Compound  Symmetry  System  Functional  Remark  Result  observed
Cd4ZnSe2Te3  Imm2, no. 44  -  PET-OMAD-S (machine-learned potential)  -  lowest optical phonon at the zone centre (negative if imaginary) 30.20 cm⁻¹  -
SbB3N4  Imm2, no. 44  -  LDA  doubtful: it includes the strain energy of another functional's geometry  formation energy -0.31 eV per atom  -
rhombohedral Sb  R-3m  at 1 GPa  PBE  -  lowest optical phonon at the zone centre (negative if imaginary) 97.03 cm⁻¹  -
CuAgO  F-43m  -  PBE  -  mean Fermi velocity 1.243 10⁵ m/s  -
HgZnO2  P3m1, no. 156  -  PBEsol  -  volume 14.2 Å³ per atom  -
half-Heusler ScPdSb  -  -  LDA  -  computed band gap 0.29 eV  band gap = 0.23 eV
HfSnGe2O8  Cmm2, no. 35  +2.4% equibiaxial strain in (010)  mBJ  -  computed band gap 2.97 eV  -
Ge2SnTiO6  P4mm  -  LDA (VWN)  -  computed band gap 1.11 eV  -
GaBNAs  P-6m2, no. 187  uniaxial [11-20] strain of +1%  PET-OMAD-S+D3(BJ) (machine-learned potential)  without LO-TO splitting  highest zone-center phonon 905 cm⁻¹  -
SnCdO2  P4mm, no. 99  at a pressure of 3 GPa  HSE06@PBE  -  computed smallest direct gap 1.417 eV  -
Mg2Zn2TeSe3  Fmm2, no. 42  +1.5% equibiaxial strain in (001)  SevenNet-0 (machine-learned potential)  -  energy relative to the unstrained cell 1.830 meV/atom; mean in-plane stress, positive in tension 0.722 GPa  -
La2O3  Pbcn, no. 60  -  PBE  doubtful  hole mass (harmonic mean over directions) 1.868 m_e  -
L12 NbCo3  Pm-3m  -  PBE  -  density 9.367 g/cm³; mean distance to the nearest neighbour 2.566 Å; lattice constant a 3.629 Å; mean distance from the Co site to its 12 nearest neighbours 2.566 Å  -
Sn2CGe  P3m1, no. 156  -  PBEsol  -  volume 21.7 Å³ per atom  -
WMoS4  P-6m2  +2.25% biaxial strain in the (0001) plane, other dimensions held  optB88-vdW  -  lowest optical phonon at the zone centre (negative if imaginary) 29.30 cm⁻¹  -
Ta2HfNbV2C4  Pm, no. 6  -  PBE  -  density of states within about 0.2 eV of the Fermi level 0.277 states/eV per atom  -
CoCu  Cmmm, no. 65  -  EAM (force field)  -  lowest optical phonon at the zone centre (negative if imaginary) -68.32 cm⁻¹  -
PdTa2S5Se  -  atomically thin sheet  RPBE  doubtful  work function 5.32 eV  -
rock salt MgS  -  -  PBEsol  without LO-TO splitting  highest zone-center phonon 244 cm⁻¹  highest zone-centre phonon = 240 cm⁻¹ (infrared spectroscopy)
Sr2TiNbO6  P4/mmm, no. 123  -  PBE+rVV10L  -  density of states within about 0.2 eV of the Fermi level 0.201 states/eV per atom  -
cuprite-type Ag2O  -  -  HSE06@PBE  -  computed band gap 1.22 eV  band gap = 1.4 eV
SnSi7  P-43m  +1% biaxial strain in the (001) plane  PBE0  -  computed smallest direct gap 1.475 eV  -
CrN  P-6m2  -  LDA  -  volume 7.7 Å³ per atom  CrN (Fm-3m): volume = 8.92 Å³/atom (diffraction)
β-Si3N4  P63/m  +4.5% shear strain between [1-100] and [11-20]  GFN1-xTB (tight binding)  -  hole mass (harmonic mean over directions) 1.710 m_e; energy relative to the unstrained cell 5.716 meV/atom; shear stress 3.579 GPa  -